Calculated properties

SrMgTe$_2$ (R-3m, #166) by DFT (PBEsol) (remark: without LO-TO splitting) → highest zone-center phonon frequency 219 cm⁻¹
Ti$_2$Ag (I4/mmm, #139), ε = +2% along [100], all other strain components zero by DFT (PBEsol) (remark: without LO-TO splitting) → highest zone-center phonon frequency 289 cm⁻¹
1T-HfS2 (P-3m1), +3% shear strain between [1-100] and [11-20] by rVV10 (remark: without LO-TO splitting) → highest zone-center phonon frequency 323 cm⁻¹ [experiment: unstrained HfS2 (P-3m1): highest zone-centre phonon = 338 cm⁻¹ (Raman at room temperature)]
Sr$_2$LuFeO$_6$ (Fm-3m, #225) by vdW-DF2 (remark: not the ground state; without LO-TO splitting) → highest zone-center phonon frequency 721 cm⁻¹
Zr$_3$Te (Pm-3m, #221) by DFT (PBEsol) (remark: without LO-TO splitting) → highest zone-center phonon frequency 204 cm⁻¹
Ag$_2$CdGeSe$_2$Te$_2$ (C2, #5), -1% [010] uniaxial strain by DFT (PBEsol) (remark: without LO-TO splitting) → highest zone-center phonon frequency 249 cm⁻¹
MgZr3 (I4/mmm), -0.75% biaxial strain in the (001) plane by hybrid DFT (HSE06) (remark: without LO-TO splitting) → highest zone-center phonon frequency 269 cm⁻¹
V2Co3Al (P4/mmm) by DFT (PBEsol) (remark: without LO-TO splitting) → highest zone-center phonon frequency 353 cm⁻¹
KRbH2F4 (I422) by hybrid DFT (HSE06) (remark: without LO-TO splitting) → highest zone-center phonon frequency 1381 cm⁻¹
In$_3$AlP$_2$Sb$_2$ (Pmm2, #25) by SOGGA (remark: without LO-TO splitting) → highest zone-center phonon frequency 354 cm⁻¹
ZrNi$_2$P$_2$ (I4/mmm, #139), ε$_{biax}$ = -1% in the (100) plane by DFT (r2SCAN) (remark: without LO-TO splitting) → highest zone-center phonon frequency 472 cm⁻¹
Ta$_3$Ir$_5$ (Amm2, #38) by DFT (PBEsol) (remark: without LO-TO splitting) → highest zone-center phonon frequency 215 cm⁻¹
silver gallium selenide (AgGaSe$_2$) (R-3m, #166), in the unit cell of AgInSe$_2$ by DFT (PBEsol) (remark: without LO-TO splitting) → highest zone-center phonon frequency 169 cm⁻¹ [experiment: unstrained AgGaSe2 (I-42d): highest zone-centre phonon = 254.8 cm⁻¹ (Raman scattering)]
Ti4AuAg (P4/mmm) by EAM (force field) (remark: doubtful: it relaxed to a cell whose proportions differ from the given one's by over 8%; without LO-TO splitting) → highest zone-center phonon frequency 249 cm⁻¹
Ga$_2$AlIn$_2$As$_5$ (R3m, #160) by PET-OMat-S (machine-learned potential) (remark: without LO-TO splitting) → highest zone-center phonon frequency 348 cm⁻¹
Rb$_2$MoCl$_4$Br$_2$ (I4/mmm, #139), in the unit cell of Cs$_2$MoCl$_4$Br$_2$ by DFT (PBEsol) (remark: without LO-TO splitting) → highest zone-center phonon frequency 313 cm⁻¹